DFT results

| compound | space group | case | measured | theory | remark | result |
|---|---|---|---|---|---|---|
| tetragonal Hf₂GaBi₃ | P4̄m2 | -3% equibiaxial strain in (001) | - | r2SCAN | - | length of lattice vector a 3.925 Å; unit-cell parameter c 8.996 Å; calculated density 12.62 g/cm3; ⟨dNN⟩ 2.929 Å; shortest bond length from Ga to its first coordination sphere 2.776 Å; distance from gallium to the furthest atom in its first coordination sphere 3.023 Å |
| hexagonal HfCu₂ | P6/mmm | +2.25% equibiaxial strain in (0001) | - | PET-OMat-S (machine-learned potential) | - | volume 15.2 A^3/atom |
| hexagonal KCl | P6₃/mmc | - | KCl (Fm-3m): volume = 30.94 Å³/atom (diffraction) | LDA | - | volume 35.2 A^3/atom |
| rhombohedral In₃GaSe₄ | R3m | +1.5% equibiaxial strain in (0001) | - | rVV10 | - | volume 29.9 A^3/atom |
| In2Au3As5 | R3m | on the lattice of In2Au3Sb5 | - | PBEsol | - | density of electronic states g(E) within roughly 0.2 eV on either side of the Fermi level 0.680 states/eV per atom |
| monoclinic GaB₃PAs₃ | Cm | - | - | r2SCAN | - | conduction-band effective mass 0.30 m_0 |
| monoclinic Y₂Se₃ | C2/c | - | - | HSE06 | - | theoretical min. direct gap 2.200 eV |
| RbO4Cl | I-42m | on the lattice of KO4Cl | - | HSE06 | - | theoretical min. direct gap 8.105 eV |
| tetragonal LaAuGa₃ | I4mm | keeping the LaNiGa₃ lattice | - | mBEEF | - | density of electronic states g(E) within roughly 0.2 eV on either side of the Fermi level 0.248 states/eV per atom |
| orthorhombic SnSi₇ | Pmm2 | under 1 GPa | - | r2SCAN | without LO-TO splitting | top zone-centre optical mode 510 cm^-1 |
| tetragonal Zn₄SSe₃ | P4̄m2 | - | - | Stillinger-Weber (force field) | - | volume 22.1 A^3/atom |
| tetragonal SrAgSn₃ | I4mm | - | - | MACE-MPA-0 (machine-learned potential) | - | volume 29.1 A^3/atom |
| orthorhombic K₂TiRuO₆ | Amm2 | - | - | PBEsol | - | density of electronic states g(E) within roughly 0.2 eV on either side of the Fermi level 0.248 states/eV per atom; shear modulus (VRH average) 38.26 GPa; aggregate Young's modulus Y (VRH) 95.98 GPa; Voigt-Reuss-Hill Poisson ratio ν_VRH 0.254; longitudinal sound velocity vl (polycrystalline) 5.533 km/s; transverse sound velocity vt of the polycrystalline aggregate 3.177 km/s |
| rhombohedral Y₂N | R3̄m | - | - | r²SCAN+D3(BJ) | - | formation energy per atom -1.26 eV per atom |
| Sn2HfGeN4 | Cm | +1% uniaxial strain along [010] | - | HSE06 | - | theoretical min. direct gap 2.295 eV |
| tetragonal HfTaNbC₃ | P4mm | - | - | HSE06 | - | density of electronic states g(E) within roughly 0.4 eV on either side of the Fermi level 0.243 states/eV per atom |
| trigonal Se | - | shear strain of +1.12% between the [0001] and [11̄00] directions | - | r²SCAN+D3(BJ) | doubtful: two programs disagree under rev-vdW-DF2 | ⟨dNN⟩ 2.383 Å; shortest bond length from Se to its first coordination sphere 2.383 Å; distance from selenium to the furthest atom in its first coordination sphere 2.384 Å |
| tetragonal CuAgCoBr₄ | I4̄ | - | - | r2SCAN | - | volume 27.7 A^3/atom |
| monoclinic MgH₄O₂Br₂ | C2/m | - | - | PBEsol | - | length of lattice vector a 9.305 Å; lattice constant b 8.504 Å; unit-cell parameter c 3.884 Å; calculated density 2.612 g/cm3; ⟨dNN⟩ 1.388 Å; lattice parameter β (conventional cell) 114.4 ° |
| rhombohedral K₃TeO₃F₃ | R3 | - | - | LDA | doubtful: it includes the strain energy of another functional's geometry | formation energy per atom -2.24 eV per atom |
| MoTe2 | P-6m2 | - | MoTe2 (P21/m): formation enthalpy = -84 kJ/mol (powder, 298.15 K, quoted from O'Hare and Hope) | rVV10 | - | formation energy per atom -0.17 eV per atom |
| monoclinic Mg₂Sb₂SeS₃I₂ | Cm | - | - | r2SCAN | - | hole conductivity effective mass (directional harmonic mean) 0.816 m_0; frequency of the highest optical mode at Γ in the computed cell 326.1 cm^-1; mixing energy relative to MgSbSe₂I and MgSbS₂I in the C2/m structure 1.447 meV per atom |
| rhombohedral Ga₅N₂P₃ | R3m | - | - | r2SCAN | - | volume 16.5 A^3/atom |
| hexagonal TaCuGe | P6₃/mmc | - | - | HISS | without LO-TO splitting | top zone-centre optical mode 252 cm^-1 |